Calculated properties

Compound	Space group	Functional	Remark	Result	measured
tetragonal ScNi2Si3	I4/mmm	r2SCAN	the magnetic order is undecided	maximum atomic magnetic moment μ_max 0.34 Bohr magnetons; magnetization 0.05 T; absolute spin polarisation at the Fermi level 4 %; energy change from FM to the most stable non-FM ordering 0.0 meV per magnetic atom	-
MgTiPt2	P4/mmm	r2SCAN	the magnetic order is undecided	maximum atomic magnetic moment μ_max 0.57 Bohr magnetons; magnetization 0.00 T; absolute spin polarisation at the Fermi level 0.00 %; energy change from FM to the most stable non-FM ordering -4 meV per magnetic atom	-
monoclinic VO2	C2	HSE06	the magnetic order is undecided	maximum atomic magnetic moment μ_max 0.76 Bohr magnetons; magnetization 0.34 T; energy change from FM to the most stable non-FM ordering 1 meV per magnetic atom	-
rhombohedral Sr4V4O11	R-3m	r2SCAN	the magnetic order is undecided	maximum atomic magnetic moment μ_max 1.58 Bohr magnetons; magnetization 0.00 T	-
trigonal BaMnTeO6	P312	r2SCAN	-	maximum atomic magnetic moment μ_max 2.51 Bohr magnetons; magnetization 0.00 T; energy change from FM to the most stable non-FM ordering -3 meV per magnetic atom	-
tetragonal Pd3Pt2	I4/mmm	r2SCAN	the magnetic order is undecided	maximum atomic magnetic moment μ_max 0.37 Bohr magnetons; magnetization 0.27 T; absolute spin polarisation at the Fermi level 43 %; energy change from FM to the most stable non-FM ordering 3 meV per magnetic atom	-
olivine-type CaMnSiO4	-	r2SCAN+U	-	maximum atomic magnetic moment μ_max 4.26 Bohr magnetons; magnetization 0.00 T; energy change from FM to the most stable non-FM ordering -4 meV per magnetic atom	-
hcp Ni	P63/mmc	r2SCAN	-	maximum atomic magnetic moment μ_max 0.79 Bohr magnetons; magnetization 0.80 T; absolute spin polarisation at the Fermi level 81 %; energy change from FM to the most stable non-FM ordering 39 meV per magnetic atom	Ni (Fm-3m): ordered moment 0.6 μB (for Ni, reduced to saturation at 0 K); Ni (fcc, Fm-3m): saturation magnetisation 0.641 T (0 K, bulk)
LiRuF6	R-3	r2SCAN	-	maximum atomic magnetic moment μ_max 1.62 Bohr magnetons; magnetization 0.00 T; energy change from FM to the most stable non-FM ordering -3 meV per magnetic atom	-
tetragonal GdMnSi	P4/nmm	r2SCAN	the magnetic order is undecided	maximum atomic magnetic moment μ_max 7.30 Bohr magnetons; magnetization 1.55 T; absolute spin polarisation at the Fermi level 11 %; energy change from FM to the most stable non-FM ordering -122 meV per magnetic atom	saturation moment per atom 1.667 μB (magnetisation)
triclinic Sr3Ru2O9	P-1	r2SCAN	the magnetic order is undecided	maximum atomic magnetic moment μ_max 0.86 Bohr magnetons; magnetization 0.00 T	-
monoclinic Ca2NiTeO6	P21/c	r2SCAN+U	-	maximum atomic magnetic moment μ_max 1.71 Bohr magnetons; magnetization 0.00 T; energy change from FM to the most stable non-FM ordering -5 meV per magnetic atom	-
orthorhombic Mn3O5(OH)	Pnma	r2SCAN	-	maximum atomic magnetic moment μ_max 3.10 Bohr magnetons; magnetization 0.00 T; energy change from FM to the most stable non-FM ordering -68 meV per magnetic atom	-
BaMn2O(PO4)2	Pnma	r2SCAN+U	-	maximum atomic magnetic moment μ_max 3.43 Bohr magnetons; magnetization 0.00 T; energy change from FM to the most stable non-FM ordering -1 meV per magnetic atom	-
tetragonal Mn2Co4GaGe	P4/mmm	r2SCAN	-	maximum atomic magnetic moment μ_max 3.11 Bohr magnetons; magnetization 1.18 T; absolute spin polarisation at the Fermi level 58 %; energy change from FM to the most stable non-FM ordering 128 meV per magnetic atom	-
tetragonal Sn2MoO6	P42/mnm	HSE06	-	maximum atomic magnetic moment μ_max 1.09 Bohr magnetons; magnetization 0.00 T; energy change from FM to the most stable non-FM ordering -10 meV per magnetic atom	-